tetragonal FrClF₃ (I4/mmm, #139)
functional: DFT-r2SCAN
Bader partial charge averaged over Fr sites: 0.96 e
Bader partial charge averaged over Cl sites: 0.75 e
Bader partial charge averaged over F sites: -0.57 e

YPSe2S2 (P-1)
functional: r²SCAN+rVV10
Bader partial charge averaged over Y sites: 2.01 e
Bader partial charge averaged over P sites: 0.97 e
Bader partial charge averaged over Se sites: -0.58 e
Bader partial charge averaged over S sites: -0.91 e

tetragonal SrNi₂S₃ (P4₁2₁2, #92)
functional: DFT-r2SCAN
electron density-of-states effective mass: 5.4 m₀
N_C (300 K): 3.1e+20 cm^-3
energy separation between the two lowest conduction bands: 0.00 eV
hole eff. mass: 1.8 m₀
m*_DOS,h: 1.8 m₀
300 K effective density of valence-band states N_V: 5.9e+19 cm^-3

hexagonal Y₃RhAu₂In₃ (P6̄2m, #189)
functional: DFT-r2SCAN
bulk modulus B: 98 GPa

Ba5Ta2O9(O2) (C2/c)
functional: DFT-r2SCAN
⟨V_Bader⟩(Ba): 23.2 Å^3
⟨V_Bader⟩(Ta): 9.0 Å^3
⟨V_Bader⟩(O): 14.4 Å^3

orthorhombic Mg₁₄NiVO₁₆ (Pmmm, #47)
functional: r²SCAN+U
number of electrons in occupied 3d states per Ni atom: 8.2
mean energy of the filled nickel 3d states measured from the valence band edge: -5.06 eV
number of electrons in occupied 3d states per V atom: 3.6
mean energy of the filled vanadium 3d states measured from the valence band edge: -1.12 eV
number of electrons in occupied 2p states per O atom: 5.5
mean energy of the filled oxygen 2p states measured from the valence band edge: -4.98 eV

orthorhombic Rb₂Ni₃Te₄ (Fmmm, #69)
functional: r²SCAN+rVV10
calculated lowest direct energy gap with spin–orbit effects: 0.54 eV

orthorhombic NiPt₃ (Imm2, #44)
functional: DFT-r2SCAN
plasma frequency: 6.03 eV
√⟨v_F²⟩: 4.69 ×10⁵ m/s
product of electrical resistivity ρ and carrier mean free path λ: 7.38 ×10⁻¹⁶ Ω m²
plasma frequency along the direction where it is lowest: 5.04 eV
max. plasma freq.: 7.10 eV
ρλ product along the best axis: 5.37 ×10⁻¹⁶ Ω m²

tetragonal Y₂Ir₅AlB₂ (P4/mbm, #127)
functional: DFT-r2SCAN
imaginary dielectric function ε_2 (interband only) at 0.5 eV: 36
imaginary dielectric function ε_2 (interband only) at 0.75 eV: 20
imaginary dielectric function ε_2 (interband only) at 1 eV: 24
imaginary dielectric function ε_2 (interband only) at 1.25 eV: 21
imaginary dielectric function ε_2 (interband only) at 1.5 eV: 19
imaginary dielectric function ε_2 (interband only) at 2 eV: 21

Ti9In3O2 (C2)
functional: DFT-r2SCAN
Ti 3d partial density of states at the Fermi level per eV per Ti atom: 0.71
In 5s partial density of states at the Fermi level per eV per In atom: 0.005
In 5p partial density of states at the Fermi level per eV per In atom: 0.090
O 2p partial density of states at the Fermi level per eV per O atom: 0.047

Y2Hf2O5S2 (I4/mmm)
functional: r²SCAN shifted to the HSE06 gap
refractive index at 589 nm (E ⊥ c): 2.25
refractive index along the c axis at 589 nm: 2.24

orthorhombic ScPd₃Cu₂ (Cmmm, #65)
functional: DFT-r2SCAN
spectral position of the reflectivity minimum: 410 nm
reflectance at the dip: 47 %

CsMo3O9 (C2/m)
functional: r²SCAN+U
volume: 15.6 Å3/atom
experiment: volume = 15.06 Å³/atom (diffraction)

trigonal MgMn₆Nb₄O₁₈ (P3, #143)
functional: r²SCAN+U
Bader partial charge averaged over Mg sites: 1.76 e
Bader partial charge averaged over Mn sites: 1.63 e
Bader partial charge averaged over Nb sites: 2.81 e
Bader partial charge averaged over O sites: -1.27 e

monoclinic Ra₂CdO₂Cl₂ (C2/m, #12)
functional: r²SCAN+rVV10
E_above_hull: 23 meV/atom
cohesive energy: 4.27 eV atom⁻¹
crystallographic density D_x: 6.27 g/cm3
formation energy E_f calculated with spin–orbit coupling (SOC): -2.414 eV atom⁻¹

monoclinic LiAg₂NpCl₈ (P2/m, #10)
functional: r²SCAN+rVV10
J_s: 0.079 T
spin polarisation at the Fermi level: 100 %